DFT-r2SCAN predicts that FeNi (P-6m2) (-2.4% uniaxial strain along [1-100]) has a density of states within about 0.2 eV of the Fermi level of 0.688 states/eV per atom, a mean Fermi velocity of 3.933 10⁵ m/s, a spin polarisation near the Fermi level of -62.60 % and a largest spin moment on one atom of 2.715 μB. Measurements on unstrained Fe0.5Ni0.5 (alloy, Fm-3m) find an ordered moment of 2.6 μB (for Fe, neutron diffraction and magnetometry).
DFT-PBE gives Ca3F8Zn (Cmmm) (-3.6% biaxial strain in the (100) plane) an energy relative to the unstrained cell of 22.58 meV/atom and a mean in-plane stress, positive in tension of -7.019 GPa.
DFT-PBE predicts that GeHfO3 (Pm-3m) has a density of 7.139 g/cm³, a mean distance to the nearest neighbour of 2.227 Å, a lattice constant a of 4.113 Å and a mean distance from the Hf site to its 6 nearest neighbours of 2.056 Å.
GFN1-xTB (tight binding) predicts that C12LiZn (P6/mmm) (remark: without LO-TO splitting) has a highest zone-center phonon frequency of 1431 cm-1.
optB88-vdW predicts that trigonal Se (P3121) (remark: doubtful: it relaxed to a cell whose proportions differ from the given one's by over 8%) has a volume of 25.9 Å³/atom. Experimentally, it has a volume of 27.26 Å³/atom (diffraction).
DFT (LDA) predicts that CK (I41/acd) has a volume of 24.2 Å³/atom. In experiments on it, the volume is 26.00 Å³/atom (diffraction).
DFT (LDA) gives AgW (Cmmm) a volume of 15.6 Å³/atom.
DFT-r2SCAN predicts that InN4Sc2Y (I4/mmm) has a shear modulus (Hill average) of 125.7 GPa, a Young's modulus (Hill average) of 309.1 GPa, an elastic constant C11 of 337.6 GPa, an elastic constant C12 of 104.3 GPa and an elastic constant C13 of 123.8 GPa.
WC predicts that Mo2Nb (P-3m1) (+2.4% biaxial strain in the (0001) plane) has a density of states within about 0.2 eV of the Fermi level of 0.573 states/eV per atom.
PW91 predicts that HfTiSi4 (Amm2) has a volume of 15.6 Å³/atom.
HSE06@PBE gives BiCs3I9Sb (P3m1) (on the lattice of Cs3BiSbBr9) a calculated smallest direct gap of 1.945 eV.
PET-MAD-S 1.6 (machine-learned potential) gives RuAl (P213) a bulk modulus of 186 GPa. As measured, RuAl (Pm-3m) has a bulk modulus of 208 GPa (polycrystal, experimental column of Table 8).
DFT-r2SCAN gives N2NbTa (P3m1) a density of states within about 0.4 eV of the Fermi level of 0.270 states/eV per atom.
DFT-PBEsol gives AgSe2Tl (R3m) a density of 6.872 g/cm³, a mean distance to the nearest neighbour of 2.600 Å, a lattice constant a of 4.339 Å, a lattice constant c of 20.90 Å and a shortest distance from Ag to another atom of 2.556 Å.
GFN1-xTB (tight binding) predicts that Ge7Si (Cm) has a volume of 24.0 Å³/atom.
DFT-PBEsol gives S3W (Imma) (-1% biaxial strain in the (010) plane) a volume of 18.5 Å³/atom.